Simulation summary

- Cu2Al2S3Se (space group C2): PET-OMAD-S+D3(BJ) (machine-learned potential) bulk modulus 90 GPa
- NaLi$_3$H$_8$N$_4$ (space group C2), at 4.5 GPa: PBEsol longest distance from N to its first shell of neighbours 1.031 Å, change in volume -15.26 %
- ilmenite-type MnSnO3 (space group R-3), -2.25% biaxial strain in the (0001) plane: r²SCAN largest spin moment on one atom 4.517 μB, energy relative to the unstrained cell 13.05 meV/atom, mean in-plane stress, positive in tension -7.632 GPa
- BYNO (space group P4/mmm), P4/mmm ordering, 67% unlike pairs: PET-OMat-S (machine-learned potential) energy relative to the Fm-3m order 37.56 meV/atom
- AuCr$_2$CoO$_4$ (space group C2/m): PBE volume 11.6 Å³/atom
- In$_3$Sn (space group Cm): r²SCAN volume 29.5 Å³/atom
- BaNbO3 (space group Pm-3m), at 20 GPa: rSCAN density of states within about 0.2 eV of the Fermi level 0.219 states/eV per atom
- elpasolite Rb$_2$KInF$_6$, (001) biaxial strain, ε = +2.4%: PBEsol volume 19.7 Å³/atom; vs experiment: unstrained Rb2KInF6 (Fm-3m): volume = 18.78 Å³/atom (298 K, diffraction)
- MgLuIn$_3$Tl$_3$ (space group P$\bar{4}$m2), (001) biaxial strain, ε = +0.5%: PBEsol volume 24.7 Å³/atom
- Ge$_3$Si (space group C2/m), (001) biaxial strain, ε = -1%: PBE volume 22.7 Å³/atom
- Os$_2$P$_2$NF (space group Pc): LDA (remark: doubtful: the gap is so narrow that the bands may be inverted) mean electron mass 0.95 m_e
- Ca$_6$PBiCl$_6$ (space group P4/mmm): PBEsol volume 28.2 Å³/atom